Calculated properties

| crystal | symmetry | system | functional | remark | result | experiment |
|---|---|---|---|---|---|---|
| SrTiO3 | P4mm | - | DFT-HSE06 | - | calculated Eg^dir 3.690 eV | SrTiO3 (Pm-3m): smallest direct gap 3.85 eV (spectroscopic ellipsometry at room temperature) |
| C7H5NS5 | P-1 | ε = -1.5% along [100], all other strain components zero | r2SCAN+D4 | - | CBM effective mass 1.50 mₑ | - |
| In8Pb3 | C2/m | - | PET-OMAD-S (machine-learned potential) | doubtful: it relaxed to a cell whose proportions differ from the given one's by over 8% | atomic volume 27.0 A^3/atom | - |
| GaBiSe2Te | P3m1 | +1.6% biaxial strain parallel to (0001) | LDA (VWN) | - | density of electronic states g(E) within roughly 0.2 eV on either side of the Fermi level 0.091 states/eV per atom | - |
| TaFe4Zn | F-43m | - | DFT-HSE06 | - | magnetization M 1.60 μB per atom | - |
| ordered TiNBr0.5I0.5 | Pmm2 | - | rev-vdW-DF2 | - | Voigt–Reuss–Hill shear modulus 31.63 GPa; Hill-averaged Young's modulus 76.80 GPa; Poisson's ratio (Voigt–Reuss–Hill average) 0.214 | - |
| ordered HfGa0.75Al0.25 | Pmm2 | - | MS-B86bl | - | atomic volume 18.6 A^3/atom | - |
| Li4HF3 | Pm-3m | uniaxially strained by +0.75% along [111] | DFT-HSE06 | - | calculated energy gap 8.59 eV | - |
| beta-USi2 | P6/mmm | +3% biaxial strain in the (10-10) plane, other dimensions held | PET-OMat-S (machine-learned potential) | without LO-TO splitting | top zone-centre optical mode 419 cm^-1 | - |
| CdAl4SbAs3Se | Pm | +0.75% biaxial strain parallel to (100) | DFT-HSE06 | - | atomic volume 25.4 A^3/atom | - |
| Ag2Ga2STe3 | P1 | P1 order with 67% unlike pairs | PET-OMAD-S (machine-learned potential) | - | atomic volume 27.4 A^3/atom | - |
| GdAu2Mg | Fm-3m | - | PET-OMat-S (machine-learned potential) | - | minimum optical phonon frequency ω_min at the Γ point (imaginary modes negative) 55.81 cm^-1 | - |
| RuCo2IrRh2Al6 | Fmm2 | - | DFT-HSE06 | doubtful: it includes the strain energy of another functional's geometry | total energy with respect to the Pmm2 configuration with 33% unlike-atom pairs -10.26 meV atom⁻¹ | - |
| Zr4Pt2NiPd | Pm | +1.6% biaxial strain parallel to (001) | DFT-HSE06 | - | calculated energy gap 0.00 eV | - |
| Hf2Sn | P63/mmc | - | DFT-r2SCAN | - | bulk elastic modulus 121 GPa | - |
| Sc2TiO3 | P-3m1 | - | DFT-r2SCAN | - | density of electronic states g(E) within roughly 0.2 eV on either side of the Fermi level 0.460 states/eV per atom | - |
| AgTaO3 | C2/m | 1.5 GPa | DFT-PBEsol | - | CBM effective mass 0.50 mₑ | - |
| R-Nb2O5 | - | -1.5% biaxial strain parallel to (100) | DFT-HSE06 | - | calculated energy gap 3.75 eV | unstrained Nb2O5 (phase not stated): band gap 3.48 eV |
| Zn2SnSiO6 | R3 | - | DFT-r2SCAN | - | atomic volume 9.8 A^3/atom | - |
| HfPdNiAl | F-43m | - | HISS | - | density of electronic states g(E) within roughly 0.2 eV on either side of the Fermi level 0.467 states/eV per atom; average Fermi velocity 5.393 10⁵ m/s | - |
| BiOF | P3m1 | - | r2SCAN+D3(BJ) | - | calculated density 8.207 g/cc; mean nearest-neighbor separation 2.344 Å; a-axis length 3.686 Å; mean distance d_avg of the 3 nearest atoms from the O site 2.279 Å | BiOF (E0_1 type, P4/nmm): density 9.1 g/cm³ |
| AlBN2 | P-4m2 | +3% biaxial strain parallel to (110) | WC | - | calculated energy gap 2.27 eV | - |
| Na2Sn2O5 | C2/m | - | mBJ | - | CBM effective mass 0.49 mₑ | - |
| ScAuGa | P-62m | - | SevenNet-0 (machine-learned potential) | - | elastic stiffness coefficient c44 19.44 GPa; Poisson's ratio (Voigt–Reuss–Hill average) 0.425; speed of sound (longitudinal, polycrystalline) 3.676 km/s; transverse sound velocity vt of the polycrystalline aggregate 1.324 km/s; Debye temperature (elastic) 168.7 K | - |